CrTiN$_{2}$ in P4/mmm | PBE | bulk modulus: 261 GPa
IrCoAl2 in Fm-3m, +2% uniaxial strain along [111] | PBEsol | lattice constant a: 5.869 Å | density: 10.03 g/cm³ | mean distance to the nearest neighbour: 2.525 Å | shortest distance from Al to its first shell of neighbours: 2.523 Å | longest distance from Al to its first shell of neighbours: 2.595 Å | mean transverse strain: -0.478 %
BiSbSeTe$_{2}$, 2D form, +2% in-plane biaxial strain | HSEsol | calculated smallest direct gap: 1.320 eV
MgCd3S2Se2 in Amm2 | SevenNet-0 (machine-learned potential) | bulk modulus: 46 GPa
AlB$_{5}$As$_{6}$ in P$\bar{6}$2m | LDA | electron effective mass: 0.34 electron masses
CdO in Fm$\bar{3}$m | PBE (remark: doubtful) | density: 7.796 g/cm³; vs measured: density = 8.15 g/cm³ (293 K, crystalline)
AgCuMn$_{2}$Sb$_{2}$ in P$\bar{4}$m2 | PBEsol | calculated band gap: 0.00 eV
NbO in Pm$\bar{3}$m | r²SCAN | volume: 12.5 Å³ per atom; vs measured: volume = 12.44 Å³/atom (diffraction)
CrMoO$_{6}$ in Pm | rVV10 | mean distance from the Cr site to its 5 nearest neighbours: 1.852 Å
Ba$_{2}$ZrSnO$_{6}$ in C2/m, in the Pb$_{2}$ZrSnO$_{6}$ lattice | PBE | electron effective mass: 0.39 electron masses
SiO$_{2}$ in Ama2, biaxially strained by -2% in the (100) plane | PBEsol | longest distance from Si to its first shell of neighbours: 1.623 Å | strain normal to the (100) plane: 0.307 %
Ru$_{4}$SiGe$_{3}$ in R3 | vdW-DF-cx (remark: doubtful: it includes the strain energy of another functional's geometry) | formation energy: -0.32 eV per atom
SiGe$_{3}$O$_{8}$ in Pmmm | rigid-ion Morse (force field) | volume: 9.1 Å³ per atom
MoTe2, sheet, +6% biaxial strain in its plane | HSE06 | calculated smallest direct gap: 1.114 eV
SnSi7C8 in Cm, -4.5% uniaxial strain along [001] | PBE0@PBE | calculated smallest direct gap: 2.957 eV
FePd$_{9}$ in P$\bar{6}$m2, in the FeCo$_{9}$ lattice | revPBE | density of states within about 0.2 eV of the Fermi level: 1.309 states/eV per atom | spin polarisation near the Fermi level: 5.87 % | largest spin moment on one atom: 2.479 μB
TaO$_{2}$F in P4/mmm, uniaxial [110] strain of -0.75% | HSE06@PBE | calculated smallest direct gap: 4.339 eV; vs measured: unstrained TaO2F (Pm-3m): optical gap = 4.1 eV (powder, diffuse reflectance)
Ti$_{7}$V in P$\bar{6}$m2 | BLYP | density of states within about 0.2 eV of the Fermi level: 1.352 states/eV per atom
IrCuAl$_{4}$ in P4/mmm | LAK | density of states within about 0.2 eV of the Fermi level: 0.352 states/eV per atom
AgCuAl2 in Cm, +0.8% uniaxial strain along [001] | PBE | lattice constant a: 9.053 Å | lattice constant b: 3.000 Å | lattice constant c: 4.619 Å | density: 6.067 g/cm³ | mean distance to the nearest neighbour: 2.656 Å | shortest distance from Ag to its first shell of neighbours: 2.654 Å
NbWMo2Se8 in Pmm2, +1.6% biaxial strain in the (010) plane, other dimensions held | optB88-vdW | calculated band gap: 0.00 eV
PdCuSn$_{2}$ in P3m1 | PBEsol (remark: doubtful) | lattice constant c: 15.91 Å
Ta$_{3}$V$_{7}$Ge$_{6}$ in P$\bar{6}$2m | SevenNet-0 (machine-learned potential) | volume: 14.8 Å³ per atom
B2 NiMn, uniaxial [111] strain of -3% | PBEsol | lattice constant a: 2.859 Å | density: 8.081 g/cm³ | mean distance to the nearest neighbour: 2.415 Å | shortest distance from Ni to its first shell of neighbours: 2.415 Å | longest distance from Ni to its first shell of neighbours: 2.496 Å | mean transverse strain: 0.674 %; vs measured: unstrained NiMn (β, cubic, Pm-3m): a = 2.97 Å (powder, precipitate isolated from aged Fe-Ni-Mn martensite, X-ray diffraction)